crystal  space group  system  theory  remark  result  experiment
Pd6Mg2B  Fm-3m  -  DFT (PBEsol)  -  V/N 14 Å³/atom  -
orthorhombic Rh5CoAl6  Cmmm  -  HSE06 hybrid DFT  -  V/N 13 Å³/atom  -
Ti2ZrC  P63/mmc  -  DFT (PBEsol)  without LO-TO splitting  highest phonon wavenumber at q = 0 (without LO–TO splitting) 639 cm⁻¹  -
tetragonal MgCdS2  P4/mmm  -  r2SCAN meta-GGA  -  bulk elastic modulus 82 GPa  -
tetragonal Ni4PtAl3  P4/mmm  -  MS-B86bl  doubtful: it includes the strain energy of another functional's geometry  E_f -0.6 eV per atom  -
triclinic Mg3Zr2TaZn3Sn3  P-1  P-1 ordering, 67% unlike pairs  r²SCAN+rVV10  -  mean density of states in a window of roughly ±0.4 eV centred on EF 0.416 states/eV per atom  -
MgTe2  R-3m  -  r2SCAN meta-GGA  -  V/N 33 Å³/atom  MgTe2 (Pa-3): volume = 28.89 Å³/atom (diffraction)
Ruddlesden–Popper bilayer strontium ruthenate  I4/mmm  +2% (110) biaxial strain, out-of-plane dimension fixed  r²SCAN+D3(BJ)  -  net spin moment 0.3 Bohr magnetons per atom  -
monoclinic Pb2Sn2TeSSe2  Cm  -  HSE06 hybrid DFT  -  theoretical Eg^dir 1.018 eV  -
tetragonal Zr2PtSiGe  I4/m  -  HSEsol  -  mean density of states in a window of roughly ±0.4 eV centred on EF 0.336 states/eV per atom  -
tetragonal V2WGe2  P4/mbm  -  DFT (PBEsol)  -  theoretical energy band gap 0.0 eV  -
cubic Mn3Ge  Pm-3m  -  TM  -  net spin moment 1.3 Bohr magnetons per atom  Mn3Ge (D0_22, I4/mmm): saturation moment per atom = 0.23 μB (298 K, composition Mn3.4Ge)
tetragonal Ag2NiSiTe4  I-42m  -  MACE-MPA-0 (machine-learned potential)  -  lowest optical phonon frequency at Γ (imaginary shown as negative) 50.27 cm⁻¹  -
tetragonal Ti5Te4  I4/m  +0.8% (100) biaxial strain  PET-OMat-S (machine-learned potential)  -  V/N 22 Å³/atom  unstrained Ti5Te4 (I4/m): volume = 21.65 Å³/atom (diffraction)
tetragonal BaCaSn2O6  P4/mmm  -  rigid-ion Morse (force field)  -  single-crystal elastic constant C44 82.63 GPa; ν (Hill average) 0.259; polycrystalline longitudinal elastic wave velocity vl 6.615 km s⁻¹; transverse wave speed cT in a polycrystalline solid 3.773 km s⁻¹; ΘD (elastic) 524.6 K  -
Au2SnBi  Pmmn  -  PET-OMat-S (machine-learned potential)  -  E_f -0.1 eV per atom  -
rhombohedral MnHfF6  R-3  -  DFT (PBEsol)  -  lattice parameter a 5.754 Å; c lattice constant 14.15 Å; crystallographic density Dx 4.264 g/cm3; average nearest-neighbor distance 2.002 Å  c = 14.11 Å (LiSbF6 type, low-temperature form, at or below 185 K); MnHfF6 (Fm-3m): density = 4.25 g/cm³ (X-ray density, X-ray powder diffraction)
tetragonal Rh4CuZnGa2  P4/mmm  -  PET-MAD-S 1.6 (machine-learned potential)  -  Hill shear modulus 86.61 GPa; Hill-averaged Young's modulus 225.3 GPa; single-crystal elastic constant C11 312.4 GPa; single-crystal elastic constant C12 110.1 GPa; single-crystal elastic constant C13 142.7 GPa; single-crystal elastic constant C33 279.9 GPa  -
Zn5CdSiO8  Immm  -  MACE-MPA-0 (machine-learned potential)  -  Hill shear modulus 40.26 GPa; Hill-averaged Young's modulus 110.7 GPa; ν (Hill average) 0.375; polycrystalline longitudinal elastic wave velocity vl 5.801 km s⁻¹; transverse wave speed cT in a polycrystalline solid 2.595 km s⁻¹; ΘD (elastic) 391.6 K  -
trigonal IrCoCu2Al6  P-3m1  P-3m1 ordering, 33% unlike pairs  r²SCAN-L  doubtful: it includes the strain energy of another functional's geometry  energy relative to the P3m1 ordering 0.198 meV per atom  -
triclinic Y4Al3GaO12  P-1  -  MACE-MPA-0 (machine-learned potential)  -  V/N 11 Å³/atom  -
CsScCdF6  P312  -  SevenNet-0 (machine-learned potential)  -  Hill shear modulus 9.92 GPa; Hill-averaged Young's modulus 26.36 GPa; single-crystal elastic constant C11 53.41 GPa; single-crystal elastic constant C12 32.45 GPa; single-crystal elastic constant C13 15.38 GPa; single-crystal elastic constant C33 25.18 GPa  -
monoclinic As7PS12  Pm  -  rev-vdW-DF2  -  V/N 21 Å³/atom  -
tetragonal PdTa2O6  P-421m  -  HSE06 hybrid DFT  -  theoretical energy band gap 1.7 eV  -